Simulation summary

Calculations on Mn3AsCl2Br in Pm (-1.5% biaxial strain in the (010) plane) with LDA yield a magnetization M of 2.1 μB per atom.
With GGA-PBEsol, we obtain for Ba2STe in P4/nmm a computed Eg^dir of 1.640 eV.
In the lab, unstrained ScN (rock salt, Fm-3m) shows a band gap of 1.2 eV (ARPES). Calculations on rock-salt scandium nitride (+1% biaxial strain in the (001) plane) with GGA-PBEsol yield a computed VBM–CBM gap of 0.0 eV.
With v2-sregTM, we obtain for Ga5NiMn4 in P4/mmm (on the lattice of Mn4NiAl5) a N(E) within ~0.2 eV of EF of 0.452 states/eV per atom, a spin polarization near EF of -20.10 % and a highest spin moment of any atom of 2.596 μB.
Calculations on ZnLiTlS2 in I-4m2 with r²SCAN yield an electron effective mass of 0.29 m_0.
Calculations on CH4N2Te in P2_1/c with r2SCAN+D3(BJ) yield a B0 of 12 GPa.
Calculations on Ga4N2PAs in P3m1 (P3m1 order with 20% unlike pairs) with r²SCAN yield a density ρ of 5.313 g/cc, a ⟨dNN⟩ of 2.100 Å, an a-axis lattice constant of 3.560 Å and a c lattice constant of 23.50 Å.
Calculations on Ge3SiC in Ima2 with vdW-DF3-opt1 (remark: doubtful: it includes the strain energy of another functional's geometry) yield a formation energy of 0.5 eV per atom.
With GGA-PBEsol, we obtain for ZrTi2C in P6_3/mmc a B0 of 128 GPa.
With GGA-PBEsol, we obtain for NiCo5Si6 in C2/m an a-axis lattice constant of 11.67 Å, a cell length b of 3.903 Å, a c lattice constant of 6.743 Å, a density ρ of 6.893 g/cc, a ⟨dNN⟩ of 2.369 Å and an interaxial angle β in the conventional cell of 125.0 °.
With DD-RSH-CAM, we obtain for SnTi2Ca2O8 in C2/m (+3% uniaxial strain along [001], other dimensions held) a computed VBM–CBM gap of 6.4 eV.
With GLLB-SC, we obtain for orthorhombic tantalum(V) nitride a computed Eg^dir of 2.812 eV.
Calculations on Pd4VTi in C2/m with GGA-PBEsol yield a formation energy of -0.5 eV per atom.
Calculations on Zr5SnN8 in F-43m with GGA-PBEsol (remark: without LO-TO splitting) yield a highest-frequency Γ mode without LO–TO splitting of 756 cm^-1.
Calculations on Li2PdSe2 in Cmc21 with GGA-PBEsol (remark: doubtful: the gap is so narrow that the bands may be inverted) yield an electron effective mass of 0.49 m_0.
With GGA-PBEsol, we obtain for Bi2SbS4 in Imma (+1% uniaxial strain along [100]) a mean atomic volume of 26 Å³ per atom.
With SOGGA, we obtain for PtMnTe in R3m (-1.5% uniaxial strain along [1-100]) a N(E) within ~0.4 eV of EF of 0.301 states/eV per atom and a highest spin moment of any atom of 4.089 μB.
Calculations on PbCO3 in Pmmn (at 2 GPa) with HSE yield an electron effective mass of 1.33 m_0.
With GGA-PBEsol, we obtain for Sn4La3Ge2 in C2/m a formation energy of -0.6 eV per atom.
Calculations on hemusite (MoSnCu6S8) (at 2 GPa) with GGA-PBEsol yield a mean atomic volume of 19 Å³ per atom.
Calculations on Zn2BeMgTe4 in P3m1 with AM05 yield an electron effective mass of 0.14 m_0.
With PET-OMat-S (machine-learned potential), we obtain for Pt5Ni3Si4 in I-42m (I-42m order with 75% unlike pairs) a formation energy of -0.6 eV per atom.
With LDA (VWN), we obtain for D022 niobium trialuminide (+1% biaxial strain in the (110) plane) a N(E) within ~0.2 eV of EF of 0.169 states/eV per atom and a Fermi velocity averaged over the Fermi surface of 2.863 10⁵ m/s.
With AM05, we obtain for Hf2Co3Si4 in P-3m1 a mean atomic volume of 15 Å³ per atom.
With PET-OMAD-S (machine-learned potential), we obtain for Sb2InSn in P4/mmm (-1% biaxial strain in the (001) plane) a mean atomic volume of 27 Å³ per atom.
Calculations on SrLi2O2 in I41/amd with evGW0@r2SCAN yield a computed Eg^dir of 5.232 eV.
Calculations on MnPdHf in I4mm with GGA-PBEsol (remark: not the ground state) yield a N(E) within ~0.2 eV of EF of 0.665 states/eV per atom, a Fermi velocity averaged over the Fermi surface of 3.882 10⁵ m/s, a spin polarization near EF of -2.75 %, a VRH shear modulus G of 55.99 GPa, a Hill-averaged Young's modulus of 148.9 GPa and a C11 of 181.7 GPa.
With r2SCAN+D3(BJ)-ATM, we obtain for Pd2Pt2Ba2Sb3 in I-4m2 a mean atomic volume of 25 Å³ per atom.
With r2SCAN+rVV10, we obtain for MoSnPtTe6 in P3m1 a density ρ of 7.762 g/cc, a ⟨dNN⟩ of 2.794 Å, an a-axis lattice constant of 3.958 Å, a c lattice constant of 18.53 Å and a mean bond length between the Te site and its 3 nearest neighbours of 2.796 Å.
With rVV10, we obtain for Nb2Sn2S7Se in P3m1 a C33 of 42.58 GPa, a C44 of 11.48 GPa and a polycrystalline Poisson's ratio ν (Hill average) of 0.252.
In experiments on In4Te3 (Pnnm), a = 12.756, b = 15.63, c = 4.441 Å (diffraction, on the paper's own axes). With r²SCAN, we obtain for tetraindium tritelluride in Pnnm an a-axis lattice constant of 12.99 Å, a cell length b of 16.00 Å, a c lattice constant of 4.472 Å, a density ρ of 6.018 g/cc, a ⟨dNN⟩ of 2.888 Å and a shortest In nearest-neighbour distance of 2.801 Å.
With GGA-PBEsol, we obtain for Ag4Co2NbTa in P-4m2 (remark: without LO-TO splitting) a highest-frequency Γ mode without LO–TO splitting of 217 cm^-1.